Within HSE, the (10-10) surface plane of Ni2Pd (#164) (film 9.0 angstroms in thickness) (remark: doubtful: it includes the strain energy of another functional's geometry) is found to have a γ_surf of 1.4 J/m2.
Within GGA-PBEsol, the point defect Pt_Pd in RuPdCaGe2 (#119) (1/5 substitution) is found to have a density of states N(E) averaged over approximately EF ± 0.4 eV of 0.399 states/eV per atom.
The (11-20) surface of Pd3Au2In2Sn (R3m) (6.6 Å film) was studied in GAM (remark: doubtful: it includes the strain energy of another functional's geometry), where its γ_surf equals 0.6 J/m2.
The point defect Te_Ga in hexagonal GaYO3 (#185) (1/6 substitution) was studied in GGA-PBEsol (remark: doubtful), where its M_tot per cell equals 0.200 μB and its largest on-site spin moment equals 0.041 μB.
Within r²SCAN, the (100) surface plane of NiBaGe (#62) (film 11.7 angstroms in thickness) is found to have a γ_surf of 0.8 J/m2.
Within r2SCAN0, MnZnGa4O8 (F-43m) is found to have a net magnetization of 0.4 Bohr magnetons per atom.
TaScBa2O6 (#123) was studied in HSE, where its calculated largest gap near EF equals 2.370 eV and its calculated occupied-unoccupied gap equals 2.370 eV. As measured, TaScBa2O6 (Fm-3m) has a band gap of 4.66 eV (powder, diffuse reflectance).
Within r2SCAN+SOC, the (110) surface plane of Al2Ag2Sr (#129) (film 6.6 angstroms in thickness) is found to have a calculated energy band gap of 0.0 eV.
Within PET-OMat-S (machine-learned potential), Sn substituting for Pb (site 2 of 2) in Cs3RbCd2Pb2 (Pm) (1 in 8) is found to have a ΔE_sub of -0.2 eV.
The (010) surface plane of Ga3La3Ge (#44) (film 6.6 angstroms in thickness) was studied in r²SCAN, where its calculated energy band gap equals 0.0 eV.
Within HSE12s, Ga2Rh3Mn (#10) is found to have a net magnetization of 0.8 Bohr magnetons per atom.
Within PET-MAD-S 1.6+D3(BJ) (machine-learned potential), SnHfS4 (#74) is found to have an E_f of -1.2 eV atom⁻¹.
Within r2SCAN+D3(BJ), the point defect V_La⁰ (next to 3 S and 3 Te) in La8GeTe4S3 (#166) (32-atom host supercell) is found to have a density of states N(E) averaged over approximately EF ± 0.4 eV of 0.426 states/eV per atom.
Within r²SCAN, In3Ga3AsSb5 (Cm) is found to have a lattice parameter a of 14.77 Å, a unit cell dimension b of 4.437 Å and a lattice parameter c of 12.55 Å.
Within GGA-PBEsol, the point defect V_Si⁰ (9-fold site) in Pd6BaSi4 (#187) (33 atoms per supercell, pure elements as reference) is found to have a defect formation energy of 2.2 eV.
Within SevenNet-0 (machine-learned potential), a vanadium substitutional on tantalum (site 1 of 2) in Ta2MnS4Se2 (#156) (1/8 substitution) (remark: not the ground state; doubtful: it includes the strain energy of another functional's geometry) is found to have a ΔE_sub of 0.7 eV.
The point defect Zr_Co⁰ in AuCo2Zr3 (#123) (24 atoms per supercell, pure elements as reference) was studied in r²SCAN (remark: doubtful: it includes the strain energy of another functional's geometry), where its defect formation energy equals 2.7 eV.
Within HSE, a (110) thin film of AgAuTa (approx. thickness 8 Å, Mg instead of the outermost Ag) is found to have a density of states N(E) averaged over approximately EF ± 0.2 eV of 0.376 states/eV per atom.
Within GGA-PBEsol, the (10-10) surface plane of Ga3Pd2Ca3Ge (#189) (film 18.8 angstroms in thickness) is found to have a density of states N(E) averaged over approximately EF ± 0.2 eV of 0.382 states/eV per atom.
Within HSE, the point defect V_Y⁰ in D03 YMg3 (Y-rich case, periodic cell with 32 atoms) (remark: doubtful: it includes the strain energy of another functional's geometry) is found to have a defect formation energy of 0.5 eV.
Pt5NiGe3 (Amm2) was studied in r²SCAN, where its E_f equals -0.4 eV atom⁻¹.
PbZr2O2 (#139) was studied in r2SCAN+rVV10, where its E_f equals -2.3 eV atom⁻¹.
Within HISS, the (100) surface plane of CdLi2SiS4 (#82) (film 8.4 angstroms in thickness) is found to have a CBM depth below vacuum of 2.5 eV.
The (001) surface of Ge2Si3 (C2/c) (15.5 Å film, hydrogen-capped) was studied in WC, where its CBM depth below vacuum equals 3.7 eV.